According to DFT-HSE06, monoclinic Fe2RuOsP8 (C2/m) ([001] axis strained uniaxially by +2%) has a cell parameter a of 10.07 angstrom, a cell length b of 5.588 angstrom, a unit cell dimension c of 7.758 angstrom, a density of 6.615 g/cm³, a mean nearest-neighbour distance of 2.260 angstrom and a shortest Fe nearest-neighbour distance of 2.257 angstrom.

At the DFT-r2SCAN level, PbHfO3 (R3m) shows a cell parameter a of 5.855 angstrom, a unit cell dimension c of 7.272 angstrom, a density of 10.01 g/cm³ and a mean nearest-neighbour distance of 2.109 angstrom.

At the DFT-r2SCAN level, orthorhombic Ge5Si2C (Cmm2) (at 16 GPa) shows a cell parameter a of 7.204 angstrom, a cell length b of 7.232 angstrom, a unit cell dimension c of 5.090 angstrom, a density of 5.402 g/cm³, a mean nearest-neighbour distance of 2.082 angstrom and a shortest C nearest-neighbour distance of 1.921 angstrom.

At the DFT-r2SCAN level, orthorhombic Al3Ni5 (Cmmm) (+1% biaxial strain parallel to (010)) shows a cell parameter a of 6.655 angstrom, a cell length b of 7.313 angstrom, a unit cell dimension c of 3.763 angstrom, a density of 6.791 g/cm³, a mean nearest-neighbour distance of 2.436 angstrom and a shortest Ni nearest-neighbour distance of 2.394 angstrom. When unstrained Al3Ni5 (Cmmm) is measured, the density is 6.7 g/cm³.

According to DFT-r2SCAN, rhombohedral BiTlAg2Cl6 (R3) (+1% biaxial strain parallel to (0001)) has a cell parameter a of 7.227 angstrom, a unit cell dimension c of 18.89 angstrom, a density of 4.907 g/cm³, a mean nearest-neighbour distance of 2.730 angstrom, a shortest Cl nearest-neighbour distance of 2.666 angstrom and a maximum first-shell Cl–neighbour separation r_max of 3.161 angstrom.

At the DFT-r2SCAN level, trigonal Sn2Sc6O (P-3m1) shows a cell parameter a of 6.323 angstrom, a unit cell dimension c of 5.150 angstrom, a density of 4.872 g/cm³ and a mean nearest-neighbour distance of 2.427 angstrom.

At the r2SCAN+D3(BJ) level, Sc2ZrN2 (R-3m) shows a cell parameter a of 3.222 angstrom, a unit cell dimension c of 23.79 angstrom, a density of 4.872 g/cm³ and a mean nearest-neighbour distance of 2.217 angstrom.

According to DFT-PBEsol, tetragonal Zn4CdO5 (I-4m2) has a cell parameter a of 3.269 angstrom, a unit cell dimension c of 23.44 angstrom, a density of 6.018 g/cm³ and a mean nearest-neighbour distance of 1.993 angstrom.

According to DFT-r2SCAN, trigonal AlGaSc2N4 (P3m1) has a cell parameter a of 3.327 angstrom, a unit cell dimension c of 10.57 angstrom, a density of 3.976 g/cm³ and a mean nearest-neighbour distance of 1.979 angstrom.

At the DFT-r2SCAN level, Rh2Sn3Pb (Fmm2) shows a cell parameter a of 5.778 angstrom, a cell length b of 9.278 angstrom, a unit cell dimension c of 9.100 angstrom, a density of 10.47 g/cm³, a mean nearest-neighbour distance of 2.806 angstrom and a shortest Sn nearest-neighbour distance of 2.788 angstrom.

At the DFT-r2SCAN level, L12 Mn3Ge (Pm-3m) shows a cell parameter a of 3.782 angstrom, a density of 7.290 g/cm³, a mean nearest-neighbour distance of 2.674 angstrom, a shortest Ge nearest-neighbour distance of 2.674 angstrom and a maximum first-shell Ge–neighbour separation r_max of 2.674 angstrom. When it is measured, a = 3.802 Å (powder, X-ray Rietveld refinement).

According to r2SCAN+D3(BJ), trigonal Mo2Ta2S7Se (P3m1) has a cell parameter a of 3.263 angstrom, a unit cell dimension c of 24.75 angstrom, a density of 6.237 g/cm³ and a mean nearest-neighbour distance of 2.444 angstrom.